formula, space group, case, observed, method, remark, result
LaSi2NbO8, "I-4m2, #119", -, -, DFT (PBE), -, lowest zone-center optical phonon frequency (negative if imaginary) 95.78 1/cm; direction-averaged optical dielectric constant 4.626; directionally averaged long-wavelength refractive index 2.151; birefringence n_∥ − n_⊥ relative to the optic axis 0.094
BaTiO2S, "P4/mmm, #123", at 10 GPa, -, DFT (PBE), -, average volume per atom 15 A^3/atom
SnTi3CGe3, "Cm, #8", -, -, DFT (PBE), -, density of states within about 0.2 eV of the Fermi energy 0.632 states/eV per atom
NbMoRuCo, "Pmmm, #47", -, -, DFT (PBEsol), -, lowest zone-center optical phonon frequency (negative if imaginary) 104.7 1/cm
In2AlSbAs2, P3m1, -, -, PBE0, -, calculated E_gap 0.0 eV
TiWO5, Pmn21, +1% biaxial strain in the (001) plane, -, HSEsol, -, calculated E_gap 2.6 eV
InSbNP, "P3m1, #156", +2% biaxial strain in the (0001) plane, -, PBE+D3(BJ), -, strain along the (0001) plane normal -1.349 %
zinc-blende MgO, -, -, "MgO (rocksalt, Fm-3m): highest zone-centre phonon 396 cm⁻¹ (single crystal, 300 K, infrared spectroscopic ellipsometry)", SCAN, without LO-TO splitting, highest optical phonon frequency at Γ 519 1/cm